Simulation summary

- BiTaO$_4$ (bismuth tantalum oxide) (P-1, triclinic), C atom occupying an O lattice site (CO) (site 2 of 8), 3.12% C doping: HSE calculated widest gap near the Fermi level 2.147 eV, calculated gap between filled and empty levels 2.147 eV, net spin moment of the cell 2 μB; vs lab value: undoped BiTaO4 (P-1): band gap 2.77 eV (powder, UV-visible diffuse reflectance)
- Zn$_2$TeS (P-4m2, tetragonal): GGA-PBEsol (remark: doubtful) mean electronic relative permittivity 7.819, long-wavelength refractive index (mean over directions) 2.796
- TiCo2P2 (P-3m1), (11-20) surface, 3.6 Å film: r²SCAN net moment 0.7 μB/atom
- TiTaSi (P4/nmm), (101) surface, 9.6 Å film: GGA-PBEsol surface energy 3.0 J/m2
- Hf2Ti3Ge4 (P21/c), (010) surface, 6.8 Å film: PET-OMAD-S (machine-learned potential) surface energy 2.2 J/m2
- Mg$_2$Zn$_6$S$_7$Se (P3m1, trigonal), In atom occupying a Zn lattice site (InZn) (site 3 of 6), on 1 of 18 sublattice sites: r²SCAN+D3(BJ)-ATM (remark: doubtful: the moment doesn't fit the electron count, so bands are partly filled on this k-mesh) calculated widest gap near the Fermi level 1.830 eV, calculated gap between filled and empty levels 0.000 eV
- SbTeBr (P3m1): rVV10 shear modulus (Hill average) 14.48 GPa, Young's modulus (Hill average) 36.91 GPa, elastic constant C11 56.65 GPa, elastic constant C12 16.70 GPa, elastic constant C13 17.57 GPa, elastic constant C33 34.87 GPa
- Sc-Pd-Ag compound Sc$_4$PdAg$_3$ (P4/mmm, tetragonal), (110) surface plane, d$_{slab}$ = 4.7 Å: HSE03 calculated band gap 0.0 eV